First-principles data

crystal	space group	case	measured	theory	remark	result
SiSe2	P42/mnm	-	SiSe2 (phase not stated): band gap = 2.4 eV	PBE+D3(BJ)	-	calculated bandgap energy 0.00 eV
Y5GaN6	P-6m2	-	-	DFT (LDA)	doubtful	electron effective mass 0.37 m₀
fluorite TiO2	-	-	TiO2 (P42/mnm): volume = 10.41 Å³/atom (diffraction)	DFT-PBE	-	V/N 9.4 Å³ per atom
PbFBr	P4/nmm	-	a = 4.18, c = 7.59 Å	DFT-PBEsol	-	density ρ 7.847 g cm⁻³; average nearest-neighbor distance 2.748 Å; length of lattice vector a 4.146 Å; unit-cell parameter c 7.538 Å; mean Pb-site bond distance (CN = 4) 2.539 Å
Sc2InAlN4	R-3m	(0001) biaxial strain, ε = -1.2%	-	PET-OMat-S+D3(BJ) (machine-learned potential)	-	V/N 10.6 Å³ per atom
Y4Ga3BN8	Pm	-	-	DFT-PBEsol	-	electron effective mass 0.27 m₀
NaGaTe2	-	freestanding sheet	-	PBE+D3	doubtful	density of states within about 0.2 eV of the Fermi energy 0.319 states/eV per atom
MnBi	P63/mmc	(0001) biaxial strain, ε = +2.4%	unstrained MnBi (P63/mmc): ordered moment = 3.5 μB (single crystal, for Mn, 300 K, single-crystal neutron diffraction)	rVV10	-	density of states within about 0.2 eV of the Fermi energy 0.469 states/eV per atom; average band velocity magnitude at EF 5.386 10⁵ m/s; spin polarisation in the vicinity of the Fermi level 7.30 %; maximum spin magnetic moment on a single atom 3.510 μ_B; mean biaxial stress (tension positive) 2.125 GPa